Q: What does SevenNet-0 (machine-learned potential) give for rhombohedral MnCo4Ga3 [R-3m] (under biaxial strain of -2.4% in the (0001) plane) (remark: without LO-TO splitting)?
A: The top optical phonon is 242 cm⁻¹.

Q: What does HSE06 give for trigonal CaLaPd2Sb2 [P-3m1] (constrained to the BaLaPd2Sb2 lattice) (remark: without LO-TO splitting)?
A: The top optical phonon is 179 cm⁻¹.

Q: What does PBEsol give for CoMn3Ni4 [P4/mmm] (remark: not the ground state; without LO-TO splitting)?
A: The top optical phonon is 286 cm⁻¹.

Q: What does PBEsol give for orthorhombic W2Cr3Fe [Amm2] (constrained to the W2Cr3Mo lattice) (remark: without LO-TO splitting)?
A: The top optical phonon is 278 cm⁻¹.

Q: What does SevenNet-0 (machine-learned potential) give for Heusler VRu2Si (under 7.5 GPa pressure) (remark: not the ground state; without LO-TO splitting)?
A: The top optical phonon is 259 cm⁻¹.

In the lab, InN (F-43m) shows a highest zone-centre phonon of 457 cm⁻¹ (film, Raman scattering).
Task: estimate the PET-OMat-S+D3(BJ) (machine-learned potential) result for cubic InN (under biaxial strain of -1.6% in the (001) plane) (remark: without LO-TO splitting).
Answer: top optical phonon 468 cm⁻¹

Task: estimate the PET-OMAD-S (machine-learned potential) result for trigonal Ti2S [P-3m1] (remark: without LO-TO splitting).
Answer: top optical phonon 410 cm⁻¹

Task: estimate the PBEsol result for tetragonal Sc4Co [I4/m] (remark: without LO-TO splitting).
Answer: top optical phonon 239 cm⁻¹

Task: estimate the r2SCAN result for orthorhombic MgY2Ni2 [Immm] (under 1.5 GPa pressure) (remark: without LO-TO splitting).
Answer: top optical phonon 276 cm⁻¹

Q: What does PBEsol give for cubic NbTa2 [Fd-3m] (remark: without LO-TO splitting)?
A: The top optical phonon is 274 cm⁻¹.

Q: What does r2SCAN give for triclinic MgIn2SeS3 [P1] (+1.2% strain applied along the [100] axis) (remark: without LO-TO splitting)?
A: The top optical phonon is 342 cm⁻¹.

Task: estimate the PBEsol result for TiVGe [I4/mmm] (+0.5% uniaxial strain along [100]) (remark: without LO-TO splitting).
Answer: top optical phonon 327 cm⁻¹

Task: estimate the GAM result for rhombohedral ZnCrF6 [R-3] (remark: without LO-TO splitting).
Answer: top optical phonon 590 cm⁻¹

Task: estimate the r2SCAN result for La2AgMg [Amm2] (remark: without LO-TO splitting).
Answer: top optical phonon 225 cm⁻¹

Q: What does r2SCAN give for monoclinic Ga2Te3 [P21/m] (remark: without LO-TO splitting)?
A: The top optical phonon is 248 cm⁻¹.

Task: estimate the HSE06 result for ilmenite-type CaPbO3 (remark: without LO-TO splitting).
Answer: top optical phonon 572 cm⁻¹

Q: What does r2SCAN+rVV10 give for trigonal PtTi2S3Se3 [P3m1] (constrained to the PtZr2S3Se3 lattice) (remark: without LO-TO splitting)?
A: The top optical phonon is 317 cm⁻¹.

Q: What does HSE06 give for tetragonal Ba2Mg2P2O [I4/mmm] (remark: without LO-TO splitting)?
A: The top optical phonon is 411 cm⁻¹.

Task: estimate the PBEsol result for trigonal LaTiNi2Ge2 [P-3m1] (remark: without LO-TO splitting).
Answer: top optical phonon 259 cm⁻¹

Task: estimate the PBEsol result for monoclinic VPtGe [P21/m] (under biaxial strain of +1.5% in the (100) plane) (remark: without LO-TO splitting).
Answer: top optical phonon 299 cm⁻¹

Task: estimate the HSE06 result for orthorhombic La2NiZn [Amm2] (under biaxial strain of -1.5% in the (001) plane) (remark: without LO-TO splitting).
Answer: top optical phonon 185 cm⁻¹

Task: estimate the SevenNet-l3i5+D3(BJ) (machine-learned potential) result for monoclinic Cu2HgTiSSe3 [Cm] ([001], [010] shear strain component = +4.5%) (remark: without LO-TO splitting).
Answer: top optical phonon 411 cm⁻¹

Q: What does PBEsol give for trigonal WMoCuAl9 [P312] (remark: without LO-TO splitting)?
A: The top optical phonon is 392 cm⁻¹.

Task: estimate the PBEsol result for hexagonal LaPtP [P63/mmc] (remark: without LO-TO splitting).
Answer: top optical phonon 287 cm⁻¹